DFT results

We ran r2SCAN on Y2ScAlN4 (P2/m) and found that its compression modulus is 190 GPa.
When ZrRu3B2 (P6/mmm) is calculated with SevenNet-l3i5 (machine-learned potential), the compression modulus is 255 GPa.
We ran PBEsol on sodium hexafluorophosphate (R-3) and found that its compression modulus is 9 GPa.
When metacinnabar (mercury sulfide) is calculated with r2SCAN, the compression modulus is 58 GPa. In experiments on HgS (phase not stated), the bulk modulus is 68.6 GPa.
When In2AlSbAs2 (I-4m2) is calculated with LDA, the compression modulus is 57 GPa.
When SiGe (P3m1) is calculated with Tersoff (force field), the compression modulus is 86 GPa.
When HfTa3Si4 (Pm) is calculated with PET-OMat-S (machine-learned potential), the compression modulus is 190 GPa.
When AlGa2PAs2 (Imm2) is calculated with GFN1-xTB (tight binding), the compression modulus is 59 GPa.
When scandium nitride (P63mc) (on the lattice of InN) is calculated with r2SCAN, the compression modulus is 106 GPa. In the lab, ScN (Fm-3m) shows a bulk modulus of 221 GPa (powder, synchrotron XRD in a diamond anvil cell to 53.9 GPa).
When In5PAs2Sb2 (Imm2) is calculated with MACE-MPA-0+D3(BJ) (machine-learned potential), the compression modulus is 51 GPa.
We ran PBE on MgHgS2 (R3m) and found that its compression modulus is 53 GPa.
When CuAlOSe (R3m) is calculated with SevenNet-0 (machine-learned potential) (remark: doubtful: it relaxed to a cell whose proportions differ from the given one's by over 8%), the compression modulus is 92 GPa.
We ran MACE-MPA-0+D3(BJ) (machine-learned potential) on hexagonal zinc sulfide and found that its compression modulus is 78 GPa. In experiments on it, the bulk modulus is 76 GPa (single crystal).
We ran PET-OMAD-S (machine-learned potential) on Li6SiCrO8 (Pm) and found that its compression modulus is 63 GPa.
When rhombohedral graphite (C) (R-3m) (started as C2/m) is calculated with optB88-vdW, the compression modulus is 156 GPa. Experimentally, C (diamond, Fd-3m) has a bulk modulus of 441.8 GPa (single crystal, 300.7 K, adiabatic).
When beta-gallium nitride is calculated with GFN1-xTB (tight binding), the compression modulus is 97 GPa. Measurements on GaN (wurtzite, P63mc) find a bulk modulus of 187 GPa (high-pressure X-ray diffraction).
When Fe2Pt2Ni (I4mm) is calculated with PET-OMat-S (machine-learned potential), the compression modulus is 192 GPa.
When RuIrNiSi6 (I4mm) is calculated with SevenNet-0 (machine-learned potential), the compression modulus is 139 GPa.
We ran PBEsol on Nb6AlSiC4 (P-6m2) and found that its compression modulus is 229 GPa.
We ran PET-OMat-S (machine-learned potential) on Nb3CrC2N2 (Cm) and found that its compression modulus is 293 GPa.
We ran LDA on Hg3P2 (Pn-3m) and found that its compression modulus is 68 GPa.
When SnCuSi2O6 (C2/c) is calculated with SevenNet-0 (machine-learned potential), the compression modulus is 71 GPa.
We ran SevenNet-l3i5 (machine-learned potential) on RuCo2NiSi8 (P4/mmm) and found that its compression modulus is 172 GPa.
We ran SevenNet-0 (machine-learned potential) on Ti4CrFe2Pt (R3m) and found that its compression modulus is 194 GPa.